Calculated properties

| Compound | Space group | Method | Remark | Incompressibility [GPa] | observed |
|---|---|---|---|---|---|
| Bi3Se2S2 | C2/m, monoclinic | PET-OMat-S (machine-learned potential) | - | 32 | - |
| Ir2PtSi2 | P-3m1, trigonal | DFT-PBEsol | - | 234 | - |
| RbKZnS | F-43m | AM05+U | - | 17 | - |
| PbSn3Cu2 | Pn-3m, cubic | hybrid DFT (HSE06) | - | 63 | - |
| Sn3MgC4N8 | R-3m, rhombohedral | BEEF-vdW | - | 63 | - |
| Au2In3Cu2 | C2/m, monoclinic | PET-MAD-S 1.6 (machine-learned potential) | - | 86 | - |
| La2Pd2O7 | Fd-3m | DFT-PBEsol | - | 179 | - |
| ZnMgLi2N2 | R3m, rhombohedral | DFT-PBEsol | - | 112 | - |
| CdAl7 | Fm-3m | DFT-PBEsol | - | 75 | - |
| PtSeTe | C2/m, monoclinic | r²SCAN+rVV10 | - | 51 | - |
| simple cubic arsenic | - | rev-vdW-DF2 | - | 80 | As (R-3m): bulk modulus = 41.2 GPa (single crystal, single-crystal X-ray diffraction in helium at room temperature) |
| Pt6MoCr | P-6m2, hexagonal | DFT-PBEsol | - | 275 | - |
| BaCa3Se4 | Imma | PET-OMAD-S (machine-learned potential) | - | 46 | - |
| CuTiSc | P-62m, hexagonal | PET-OMat-S (machine-learned potential) | - | 92 | - |
| Ta2Pd4Au3 | C2/m | PET-OMat-S (machine-learned potential) | - | 188 | - |
| Sc3Sn | Pm-3m | DFT (LDA) | - | 77 | - |
| AlCuAgPt | Pmmm, orthorhombic | EAM (force field) | doubtful: it relaxed to a cell whose proportions differ from the given one's by over 8% | 142 | - |
| PtCoZr2Si2 | C2/m, monoclinic | PET-OMat-S (machine-learned potential) | - | 173 | - |
| IrFe2 | Cmcm, orthorhombic | MACE-MPA-0 (machine-learned potential) | not the ground state | 122 | - |
| Fe2NbTi3 | P4/mmm, tetragonal | DFT-PBEsol | - | 181 | - |
| MgHgTe2 | P6_3mc, hexagonal | DFT-PBEsol | - | 39 | - |
| CaOsPtSi2 | I-4m2 | SevenNet-l3i5 (machine-learned potential) | - | 134 | - |
| FeMnNbSc | P4_2/mmc, tetragonal | PET-OMat-S (machine-learned potential) | - | 155 | - |
| cesium hexafluoroiridate(IV) | P-3m1, trigonal | DFT (r2SCAN) | - | 26 | - |